At the optB88-vdW level, orthorhombic CoAg₂GeSe₄ (Pmn2₁) (remark: not the ground state) shows a density of states within about 0.4 eV of the Fermi energy of 0.467 states/eV per atom, a spin polarization near the Fermi level of -37.04 % and a largest local magnetic moment (spin contribution) of 1.907 μB.
According to r2SCAN+rVV10, PdCrSe4 (P2/m) (no spin) (remark: doubtful: it includes the strain energy of another functional's geometry) has an energy referenced to the state obtained from a ferromagnetic (FM) initial guess of 1454 meV per Cr atom.
At the PBEsol level, tetragonal IrTa₄Ti₅ (P4/mmm) shows a density of states within about 0.2 eV of the Fermi energy of 1.525 states/eV per atom.
According to PBEsol, monoclinic Hg₆PbZnSe₈ (Pm) has a mean atomic volume of 29.1 A^3/atom.
In experiments on SiO2 (P3221), the band gap is 9.0 eV (quartz, approximate). At the HSE06@PBE level, low quartz (SiO₂) shows a calculated band-gap energy of 7.67 eV.
At the LDA level, tetragonal GaInAsSb (P4/mmm) shows a mean atomic volume of 22.4 A^3/atom.
Measurements on Cu3SbSe4 (I-42m) find a volume of 22.59 Å³/atom (diffraction). At the PET-OMat-S (machine-learned potential) level, Cu3SbSe4 (Pmm2) shows a mean atomic volume of 23.4 A^3/atom.
According to r2SCAN, rhombohedral ZnCu₂RuSc₄ (R3̄m) (at the lattice parameters of Sc₄RuPd₂Zn) has a density of states within about 0.2 eV of the Fermi energy of 0.642 states/eV per atom.
According to vdW-DF-C09, rhombohedral H₆NiO₃F₃ (R3m) has a mean atomic volume of 7.8 A^3/atom.
According to MACE-MPA-0 (machine-learned potential), PdCo2Sn2 (Pmma) has a heat of formation of -0.19 eV/atom.
At the PET-OMat-S (machine-learned potential) level, CrFe5Ga2 (I4/mmm) shows a heat of formation of -0.01 eV/atom.
At the WC level, trigonal MoVSnS₆ (P3m1) (pressurized to 2 GPa) shows a magnetization M of 0.11 μB/atom.
At the HSE06 level, tetragonal ZnAg₃Y₄ (P4/mmm) (remark: doubtful: it includes the strain energy of another functional's geometry) shows a heat of formation of -0.36 eV/atom.
According to HSE06, orthorhombic Cd₂Mg₂CsAs₃ (Pmmm) has a calculated band-gap energy of 1.32 eV.
According to HSE06, orthorhombic In₄PAsSb₂ (Aem2) (pressurized to 1.5 GPa) has a calculated band-gap energy of 0.49 eV.
According to OFR2, C4S6 (P21/c) (at 3 GPa) has a calculated band-gap energy of 1.24 eV.
At the LDA level, tetragonal LuBaTe₂Br (P4/mmm) shows a frequency of the lowest Γ-point optical mode (negative values denote imaginary frequencies) of -38.37 cm⁻¹.
Experimentally, C2H6Cd (P21/c) has a volume of 11.16 Å³/atom (150 K, diffraction). According to HSE06+D3, monoclinic C₂H₆Cd (P2₁/c) has a mean atomic volume of 10.9 A^3/atom.
At the HSE06 level, tetragonal NpSi₃ (P4/mmm) (+0.8% (001) biaxial strain) shows a density of states within about 0.4 eV of the Fermi energy of 0.428 states/eV per atom, a largest local magnetic moment (spin contribution) of 3.233 μB, an energy relative to the unstrained structure of 1.845 meV atom⁻¹ and a mean in-plane stress (negative in compression) of 1.891 GPa.
Experimentally, unstrained AlTi4N3 (P63/mmc) has a band gap of 0 eV (a metal, no gap). At the LDA+U level, hexagonal AlTi₄N₃ (P6₃/mmc) ((101̄0) plane strained biaxially by +3%, remaining dimensions unchanged) shows a calculated band-gap energy of 0.00 eV.
At the SCAN level, hexagonal AuYO₂ (P6₃/mmc) (uniaxial strain ε = -1.5% along [112̄0]) shows a directionally averaged hole effective mass (harmonic mean) of 0.704 m0, an energy relative to the unstrained structure of 1.647 meV atom⁻¹ and a uniaxial stress σ (positive in tension) of -2.096 GPa.
According to SevenNet-l3i5 (machine-learned potential), monoclinic Hg₂Pb₃S₅ (C2/m) has a G_VRH of 17.40 GPa, an E_Hill of 45.81 GPa, a Poisson's ratio (Voigt–Reuss–Hill average) of 0.317, a polycrystalline longitudinal elastic wave velocity vl of 2.903 km s⁻¹, a vt (polycrystal) of 1.504 km s⁻¹ and a Debye characteristic temperature from elastic data of 170.2 K.
At the PBEsol level, AuCuBr6 (R-3) (-1% biaxial strain in the (0001) plane) shows a mean atomic volume of 25.9 A^3/atom.
According to PBEsol, orthorhombic GaPtV (Cmcm) has a mean atomic volume of 14.2 A^3/atom.
At the DD-r2SCANH level, triclinic C₄H₁₀Se (P1) (+1% (010) biaxial strain) shows a calculated band-gap energy of 6.60 eV.
At the HSE06 level, monoclinic NbGaO₄ (C2/m) (+1.5% (001) biaxial strain) shows a calculated band-gap energy of 5.08 eV.
At the PBEsol level, RhPtNiGa (F-43m) (+0.75% biaxial strain in the (110) plane) shows an orbital magnetic moment of the most magnetic element of 0.044 μB, an energy relative to the unstrained structure of 1.518 meV atom⁻¹ and a mean in-plane stress (negative in compression) of 2.571 GPa.
According to MACE-MPA-0 (machine-learned potential), monoclinic Sr₂BaS₃ (C2/c) has a heat of formation of -2.11 eV/atom.
When Al2SiO5 (Pnnm) at ambient pressure is measured, the volume is 10.70 Å³/atom (298 K, diffraction). At the PBEsol level, andalusite (Al₂SiO₅) (pressurized to 16 GPa) shows a mean atomic volume of 9.9 A^3/atom.
According to HSE06, trigonal MoNbSi₂C₄ (P3m1) has a mean atomic volume of 11.9 A^3/atom.
At the PBEsol level, orthorhombic PtPd₇Co (Imm2) (magnetic ordering: ferromagnetic) shows a mean atomic volume of 14.2 A^3/atom.
According to optB86b-vdW, cubic GaIr₂Sc (Fm3̄m) has a Poisson's ratio (Voigt–Reuss–Hill average) of 0.296, a polycrystalline longitudinal elastic wave velocity vl of 4.938 km s⁻¹, a vt (polycrystal) of 2.655 km s⁻¹ and a Debye characteristic temperature from elastic data of 357.4 K.